DFT results

According to DFT (LDA), La2O3 (P-3m1) (biaxial ε_∥ = -1.2%, (10-10) plane) (remark: without LO-TO splitting) has a highest optical phonon frequency at Γ of 452 cm-1. Measurements on unstrained La2O3 (P-3m1) find a highest zone-centre phonon of 408 cm⁻¹ (single crystal, Raman spectroscopy).